Simulation summary

- inverse spinel Mg2TiO4 (Imma), +1.5% biaxial strain in the (001) plane: B3LYP theoretical E_g (direct) 4.580 eV
- C7H8N4S (P2_1, no. 4), -1% biaxial strain in the (001) plane: r²SCAN+D3(BJ) strain energy per atom 0.167 meV/atom, average in-plane normal stress (+ tensile, − compressive) -0.280 GPa
- Mn2FePtNi8 (Cm, no. 8), -1.6% biaxial strain in the (100) plane: GGA-PBEsol volume 11 Å3/atom
- PuNTe (P4/nmm), +1% biaxial strain in the (001) plane: GGA-PBEsol out-of-plane strain normal to (001) -1.191 %
- Ru (Fm-3m, no. 225): EAM (force field) bulk modulus 326 GPa [experiment: Ru (P63/mmc): bulk modulus 316 GPa]
- bcc Si (Im-3m, no. 229): GGA-PBEsol D(E) averaged from about 0.2 eV below to about 0.2 eV above E_F 0.446 states/eV per atom, average Fermi velocity 18.35 10⁵ m/s
- Zr12Cu3Ni (I4/mmm): r²SCAN crystal density 6.944 g cm⁻³, nearest-neighbor distance averaged over all atoms 2.908 Å, lattice constant a 6.390 Å, length of lattice vector c 15.74 Å, mean Zr-site bond distance (CN = 12) 3.105 Å
- Pb2Zr3O8 (C2/m, no. 12), +1% biaxial strain in the (010) plane: r²SCAN volume 16 Å3/atom
- Pb2SnSSe2 (P-3m1): CAM-B3LYP theoretical E_g (direct) 2.604 eV
- SrMg2Nb2O8 (R3m, no. 160): r²SCAN hole effective mass (harmonic mean over directions) 2.129 m_0
- Na2BrI (P4/mmm, no. 123): evGW0@r²SCAN theoretical E_g (direct) 6.712 eV
- NbRu3 (I4/mmm): optB88-vdW D(E) averaged from about 0.2 eV below to about 0.2 eV above E_F 1.095 states/eV per atom, average Fermi velocity 4.335 10⁵ m/s
- MgAl2GeO6 (R-3, no. 148): GGA-PBEsol (remark: without LO-TO splitting) highest-frequency Γ mode without LO–TO splitting 682 cm⁻¹
- Co7Al (Fm-3m, no. 225), +1.6% biaxial strain in the (001) plane: AM05 D(E) averaged from about 0.2 eV below to about 0.2 eV above E_F 1.394 states/eV per atom, degree of spin polarisation around E_F -71.60 %, largest local magnetic moment (spin contribution) 1.773 Bohr magnetons
- MoNi3 (P6_3/mmc, no. 194): HSE volume 11 Å3/atom [experiment: MoNi3 (Pmmn): volume 11.90 Å³/atom (diffraction)]
- In5Ga2As7 (R3m, no. 160): GGA-PBEsol bulk modulus 58 GPa